PBE run on BaSnO3 (C2/m), on the lattice of BaBiO3 finished: mean NN distance = 2.342 Å, Sn-site bond length averaged over the 6 nearest neighbours = 2.212 Å
MACE-MPA-0 (machine-learned potential) run on tetragonal Ti2HfBa3O9 (P4/mmm) finished: ΔEf = -3.31 eV/atom
PBE run on tetragonal Ga6EuNa (P4/mmm) finished: lattice parameter a = 4.339 Å, lattice parameter c = 8.605 Å, volumetric mass density = 6.082 g/cm^3, mean NN distance = 3.024 Å
rev-vdW-DF2 run on orthorhombic PHF2 (P2_12_12_1), -1.5% equibiaxial strain in (001) (remark: doubtful) finished: conduction-band effective mass = 0.96 m₀
MACE-MPA-0 (machine-learned potential) run on cubic SnSi7 (P-43m) finished: atomic volume = 22.2 Å³/atom
r2SCAN run on rhombohedral Zr3HfCN3 (R3m), +1.5% strain applied along the [1-100] axis finished: lattice parameter a = 3.287 Å, lattice parameter c = 31.80 Å, volumetric mass density = 8.551 g/cm^3, mean NN distance = 2.277 Å, minimum distance from C to its nearest neighbors = 2.293 Å, distance from C to its farthest first-shell neighbor = 2.317 Å
PBE run on monoclinic Nb2Ta2TiN5 (C2/m), +1% equibiaxial strain in (010) finished: DOS near EF (about ±0.2 eV) = 0.353 states/eV per atom
PBEsol run on orthorhombic GaAlAsBi (I2_12_12_1) finished: ΔEf = -0.12 eV/atom
SevenNet-0 (machine-learned potential) run on hexagonal RuLiN (P6_3mc), +1.6% equibiaxial strain in (0001) (remark: without LO-TO splitting) finished: highest optical phonon frequency at Γ = 414 1/cm
WC run on trigonal Fe2Mn (P-3m1), +1.5% equibiaxial strain in (0001) finished: magnetic moment per atom = 1.70 μB/atom
PBE+U run on triclinic ReMn2CoO6 (P-1) finished: ΔEf = -1.85 eV/atom
r2SCAN run on rhombohedral CuCo3WTa (R3m) finished: DOS near EF (about ±0.2 eV) = 1.244 states/eV per atom
PBE+U run on ScFe2O4 (I41/a) finished: largest local spin magnetic moment μ_spin = 3.910 μ_B
PBEsol run on monoclinic NiPt3Ge2Si2 (Pm), -2.4% strain applied along the [001] axis finished: lattice parameter a = 5.563 Å, unit cell dimension b = 7.254 Å, lattice parameter c = 5.847 Å, volumetric mass density = 11.90 g/cm^3, mean NN distance = 2.396 Å, minimum distance from Si to its nearest neighbors = 2.344 Å
PBEsol run on Ge9Si2C5 (Pm) finished: ΔEf = 0.62 eV/atom
PBEsol run on rhombohedral SnGe3Te4 (R-3m), +1.6% equibiaxial strain in (10-10) finished: strain energy = 4.256 meV/atom, mean biaxial stress (tension positive) = 1.592 GPa
PBE run on rhombohedral Nb3Ti2N5 (R-3m), -0.5% equibiaxial strain in (11-20) finished: lattice parameter a = 3.053 Å, lattice parameter c = 37.93 Å, volumetric mass density = 7.198 g/cm^3, mean NN distance = 2.147 Å, minimum distance from N to its nearest neighbors = 2.107 Å, distance from N to its farthest first-shell neighbor = 2.214 Å
LDA run on alpha-Sn finished: bulk modulus = 45 GPa [experiment: bulk modulus = 43 GPa (diamond cubic (alpha))]
r²SCAN+D3(BJ) run on rhombohedral Ga5PAs4 (R3m) finished: orientationally averaged effective hole mass (harmonic average) = 0.147 m₀
SevenNet-l3i5 (machine-learned potential) run on RhCo (R-3m) finished: atomic volume = 12.5 Å³/atom
PBEsol run on anatase TiO2 (I41/amd), +2% biaxial strain in the (001) plane, other dimensions held finished: strain energy = 12.69 meV/atom, mean biaxial stress (tension positive) = 9.100 GPa
PBE run on Ta3VS10 (P4mm), at 4 GPa finished: lattice parameter a = 6.395 Å, lattice parameter c = 10.51 Å, volumetric mass density = 3.535 g/cm^3, mean NN distance = 2.241 Å, minimum distance from Ta to its nearest neighbors = 2.197 Å, distance from Ta to its farthest first-shell neighbor = 2.334 Å
PBEsol run on rhombohedral In5NP2As2 (R3m) finished: atomic volume = 24.4 Å³/atom
LDA run on rhombohedral Sn2NiCu3Ag2 (R3m), external pressure of 3 GPa finished: DOS near EF (about ±0.2 eV) = 0.336 states/eV per atom